Calculated properties

## AsCs2LiO4 (space group Cmc2_1), n-type carriers
r²SCAN + SOC results
peak τ-scaled power factor σS²/τ at 300 K: 2.8 ×10¹⁰ W/(m K² s)
peak τ-scaled power factor σS²/τ at 600 K: 7.6 ×10¹⁰ W/(m K² s)
peak τ-scaled power factor σS²/τ at 900 K: 14 ×10¹⁰ W/(m K² s)

## Sb2SeTe2 (space group R3m)
r²SCAN+rVV10 results
√⟨u²⟩ per Cartesian component for Sb at 0 K: 0.046 Å
√⟨u²⟩ per Cartesian component for Te at 0 K: 0.041 Å
√⟨u²⟩ per Cartesian component for Se at 0 K: 0.050 Å

## BO4V (space group I-4), hole-type charge carriers
HSE06 + SOC results
S (300 K, doping 1e+18 cm⁻³): 764 μV/K
S (300 K, doping 1e+19 cm⁻³): 566 μV/K
S (300 K, doping 1e+20 cm⁻³): 369 μV/K
S (300 K, doping 1e+21 cm⁻³): 189 μV/K

## Bi6CoO16S2 (space group C2)
r²SCAN+U results
gravimetric heat capacity at constant volume (298 K): 0.289 J/g·K

## O8SnTi3 (space group P2)
DFT-r2SCAN results
remark: signs depend on the cell's orientation
piezoelectric tensor component e34: -0.08 C/m2
piezoelectric tensor component e36: -0.59 C/m2

## epsilon-Cu3Sn (space group Pmmn)
DFT-r2SCAN results
phonon energy at which the cumulative resistivity at 77 K reaches 50% of its total: 11 meV

## AlLi3O5Si (space group Pna2_1), T = 300 K
DFT-r2SCAN results
lattice contribution to the thermal conductivity parallel to a: 14 W/(m·K)
b-axis lattice thermal conductivity: 11 W/(m·K)
c-axis phonon thermal conductivity k_ph: 18 W/(m·K)

## Al4C4Si (space group P6_3mc)
DFT-r2SCAN results
axial thermal expansivity (1/a)(da/dT) at 300 K: 3.8 ×10⁻⁶ K⁻¹
axial thermal expansivity (1/b)(db/dT) at 300 K: 3.8 ×10⁻⁶ K⁻¹
coefficient of thermal expansion (CTE) in the c direction at 300 K: 6.6 ×10⁻⁶ K⁻¹
lab value: linear thermal expansion coefficient = 7.16 10⁻⁶/K (polycrystal, 295 to 1473 K)